Co3(BO3)2 (Pnnm): calculated and measured properties

Volume: calculated: DFT (r2SCAN) 9.41 Å³/atom; hybrid DFT (HSE06) 9.51 Å³/atom; r²SCAN+U+rVV10 9.45 Å³/atom; r²SCAN+U 9.54 Å³/atom | lab: 9.49 Å³/atom (diffraction)